Simulation summary

PET-OMat-S (machine-learned potential) gives Ba2InPO6 (Fm-3m) (+1.5% biaxial strain in the (001) plane) (remark: without LO-TO splitting) a maximum zone-center phonon frequency (no LO-TO splitting) of 671 1/cm.
SevenNet-l3i5 (machine-learned potential) gives HfV3N2 (#38) (constrained to the HfZr3N2 lattice) (remark: without LO-TO splitting) a maximum zone-center phonon frequency (no LO-TO splitting) of 585 1/cm.
r2SCAN+D4 predicts that Sr4CdO5 (#139) (remark: without LO-TO splitting) has a maximum zone-center phonon frequency (no LO-TO splitting) of 528 1/cm.
PET-OMAD-S (machine-learned potential) gives Ag5AuIn2 (I4/mmm) (remark: without LO-TO splitting) a maximum zone-center phonon frequency (no LO-TO splitting) of 164 1/cm.
PBEsol predicts that MgHf2Au3 (#123) (under 2.5 GPa) (remark: without LO-TO splitting) has a maximum zone-center phonon frequency (no LO-TO splitting) of 249 1/cm.
PBEsol gives Ag2GeSiSe4 (#42) (remark: without LO-TO splitting) a maximum zone-center phonon frequency (no LO-TO splitting) of 409 1/cm.
MACE-MPA-0 (machine-learned potential) predicts that Mg3AlB8 (#191) (remark: without LO-TO splitting) has a maximum zone-center phonon frequency (no LO-TO splitting) of 715 1/cm.
r2SCAN gives AuSbSn (#216) (remark: without LO-TO splitting) a maximum zone-center phonon frequency (no LO-TO splitting) of 90 1/cm.
r2SCAN+D3(BJ)-ATM gives SnC (#136) (under uniaxial strain of -0.5% in the [001] direction) (remark: without LO-TO splitting) a maximum zone-center phonon frequency (no LO-TO splitting) of 705 1/cm.
BEEF-vdW predicts that CdI2-type ZrTe2 (remark: without LO-TO splitting) has a maximum zone-center phonon frequency (no LO-TO splitting) of 203 1/cm.
r2SCAN predicts that AuNiO2 (#166) (remark: without LO-TO splitting) has a maximum zone-center phonon frequency (no LO-TO splitting) of 594 1/cm.
r2SCAN predicts that TiGe (#198) (remark: without LO-TO splitting) has a maximum zone-center phonon frequency (no LO-TO splitting) of 297 1/cm.
PBEsol gives ordered In0.4Al0.6N (#166) (under uniaxial strain of +2% in the [11-20] direction) (remark: without LO-TO splitting) a maximum zone-center phonon frequency (no LO-TO splitting) of 709 1/cm.
PBEsol gives NiPt5Fe2 (#139) (-2.4% (001) biaxial strain) (remark: without LO-TO splitting) a maximum zone-center phonon frequency (no LO-TO splitting) of 244 1/cm.
r2SCAN gives Ba2V3O9 (P21) (-0.5% biaxial strain in the (001) plane) (remark: without LO-TO splitting) a maximum zone-center phonon frequency (no LO-TO splitting) of 949 1/cm.
HSE06 predicts that ordered Sn0.125Ge0.125Si0.75 (#25) (remark: without LO-TO splitting) has a maximum zone-center phonon frequency (no LO-TO splitting) of 493 1/cm.
LDA+SOC predicts that KAgGeCl6 (F-43m) (remark: without LO-TO splitting) has a maximum zone-center phonon frequency (no LO-TO splitting) of 343 1/cm.
PBEsol predicts that Li2SrTiO4 (I-42m) (on the lattice of Li2BaTiO4) (remark: without LO-TO splitting) has a maximum zone-center phonon frequency (no LO-TO splitting) of 691 1/cm.
HSE06 gives FrRbAg2Te2 (#164) (under 4.5 GPa) (remark: without LO-TO splitting) a maximum zone-center phonon frequency (no LO-TO splitting) of 159 1/cm.
r2SCAN predicts that 2H-ScCuO2 (under uniaxial strain of -1% in the [0001] direction) (remark: without LO-TO splitting) has a maximum zone-center phonon frequency (no LO-TO splitting) of 761 1/cm.
PBEsol gives CrRh (Pmma) (remark: without LO-TO splitting) a maximum zone-center phonon frequency (no LO-TO splitting) of 264 1/cm.
PBEsol predicts that Mg2CdZnSe4 (#8) (-0.8% (001) biaxial strain) (remark: without LO-TO splitting) has a maximum zone-center phonon frequency (no LO-TO splitting) of 299 1/cm.
PBEsol predicts that Mg2SiO4 (Cmc21) (at 15 GPa) (remark: without LO-TO splitting) has a maximum zone-center phonon frequency (no LO-TO splitting) of 938 1/cm. As measured, Mg2SiO4 (Fd-3m) at ambient pressure has a highest zone-centre phonon of 834 cm⁻¹ (Raman).
PET-OMat-S (machine-learned potential) predicts that SrCaNCl (#164) (remark: without LO-TO splitting) has a maximum zone-center phonon frequency (no LO-TO splitting) of 476 1/cm.
PBEsol predicts that Pd3Ag (#221) (remark: without LO-TO splitting) has a maximum zone-center phonon frequency (no LO-TO splitting) of 220 1/cm.
PBEsol predicts that Ca3Mg3Ga2 (#189) (remark: without LO-TO splitting) has a maximum zone-center phonon frequency (no LO-TO splitting) of 213 1/cm.
HSE06 gives PbNb2O6 (C2/m) (+3% biaxial strain in the (001) plane) (remark: without LO-TO splitting) a maximum zone-center phonon frequency (no LO-TO splitting) of 861 1/cm.
PET-MAD-S 1.6 (machine-learned potential) predicts that Cu2ZnSiO4 (#12) (remark: without LO-TO splitting) has a maximum zone-center phonon frequency (no LO-TO splitting) of 784 1/cm.
PET-OMat-S (machine-learned potential) predicts that HfMo3N4 (#221) (remark: without LO-TO splitting) has a maximum zone-center phonon frequency (no LO-TO splitting) of 507 1/cm.
PBEsol predicts that Ca2In3GaTe8 (#6) (remark: without LO-TO splitting) has a maximum zone-center phonon frequency (no LO-TO splitting) of 212 1/cm.
PBEsol gives Y4As3Sb (Cmmm) (remark: without LO-TO splitting) a maximum zone-center phonon frequency (no LO-TO splitting) of 206 1/cm.
PBEsol gives Ge8Si7C (R3m) (remark: without LO-TO splitting) a maximum zone-center phonon frequency (no LO-TO splitting) of 623 1/cm.